Computed values

2H-CuScO2 (space group P63/mmc), no spin | DFT-r2SCAN | theoretical band gap 2.57 eV; vs observed: CuScO2 (3-layer polytype, R-3m): optical gap = 3.88 eV (powder, UV-vis absorption spectra)
Ni2SnTe3 (space group Pc) | r2SCAN+rVV10 | net moment 0.00 μB/atom
ScW2N5 (space group P-1) | DFT-r2SCAN | density 7.42 g/cm³ | energy above competing phases -15 meV/atom | cohesive energy 6.40 eV/atom
CsSr4YAs4 (space group P63/mmc) | DFT-r2SCAN | density 3.94 g/cm³ | energy above competing phases 296 meV/atom | cohesive energy 3.39 eV/atom
Y$_{2}$ZnNiSe$_{5}$ (space group Cm, #8) | r2SCAN+rVV10 (remark: the magnetic order is undecided) | net moment 0.00 μB/atom
LaCoSi$_{2}$ (space group R-3m, #166) | the RPA on formation and cohesion (on r2SCAN's orbitals) (remark: from ferromagnetic hcp Co) | formation energy by the RPA -0.67 eV per atom
Li$_{3}$Be$_{2}$(PO$_{4}$)F$_{4}$ (space group I-4, #82), spin polarisation off | DFT-r2SCAN | theoretical least direct gap 7.62 eV
InNbWN$_{4}$ (space group Imm2, #44) | DFT-r2SCAN | energy of formation -0.54 eV/atom
Li6LaAs3 (space group P63mc) | DFT-HSE06 | theoretical least direct gap 1.36 eV | theoretical band gap with spin-orbit coupling 0.66 eV
CrHfO5 (space group Pnna) | r2SCAN+rVV10 | energy of formation -2.60 eV/atom
Ti$_{4}$Cr$_{2}$AlSn (space group I-42d, #122) | DFT-r2SCAN | volume 16.6 Å³/atom
Ti4Al2N (space group P-3m1) | SCAN | energy of formation -0.83 eV/atom